orthorhombic Au1 Ge1 La2 (Amm2, No. 38); PBEsol; bulk elastic modulus: 68 GPa
tetragonal S3 Se2 Te1 Zn6 (P-4m2, No. 115); PBEsol (remark: without LO-TO splitting); highest phonon wavenumber at q = 0 (without LO–TO splitting): 309 cm^-1
monoclinic Ag1 Br3 I1 Li3 (Cm, No. 8); PET-OMat-S (machine-learned potential); arithmetic mean of the Voigt and Reuss shear moduli: 5.99 GPa; Young's modulus E in the Hill approximation: 16.28 GPa; Poisson's ratio from the Hill-averaged bulk and shear moduli: 0.360; polycrystalline longitudinal elastic wave velocity v_l: 2.759 km s⁻¹; aggregate shear-wave velocity V_S: 1.291 km s⁻¹; Debye temperature from elastic wave velocities: 141.4 K
L10 VIr (P4/mmm, No. 123), under +3.6% shear between [110] and [001]; r²SCAN (remark: without LO-TO splitting); highest phonon wavenumber at q = 0 (without LO–TO splitting): 251 cm^-1
half-Heusler HfPtGe, at p = 15 GPa; ωB97X; calculated band gap E_g: 5.70 eV
trigonal Mo2 S2 Se1 Te1 (P3m1, No. 156); rVV10; average volume per atom: 21.0 A^3/atom
tetragonal Ru1 V1 (P4/nmm, No. 129); PET-OMAD-S (machine-learned potential); average volume per atom: 13.1 A^3/atom; vs observed: Ru1 V1 (Pm-3m): volume = 13.37 Å³/atom (diffraction)
rhombohedral As1 Rb1 Sn1 (R3m, No. 160); r²SCAN; lattice constant a: 4.147 Å; c-axis lattice parameter: 20.50 Å; density: 4.552 g/cm³; nearest-neighbor distance averaged over all atoms: 2.994 Å
trigonal ordered ZnSe₀.₁₂₅Te₀.₈₇₅ (P3m1, No. 156); PET-OMAD-S (machine-learned potential); single-crystal elastic constant C44: 19.80 GPa; Poisson's ratio from the Hill-averaged bulk and shear moduli: 0.299; polycrystalline longitudinal elastic wave velocity v_l: 3.760 km s⁻¹; aggregate shear-wave velocity V_S: 2.014 km s⁻¹; Debye temperature from elastic wave velocities: 222.3 K
rhombohedral N3 W1 Y1 (R3c, No. 161), uniaxial strain ε = -1% along [11-20]; rev-vdW-DF2; calculated band gap E_g: 1.45 eV
cubic Ba1 O6 Sb1 Sc1 Sr1 (F-43m, No. 216); r²SCAN+D3(BJ); conduction-band effective mass: 0.57 m0
Ca2Pt2Sn (Immm); WC (remark: doubtful: it includes the strain energy of another functional's geometry); formation enthalpy: -0.94 eV/atom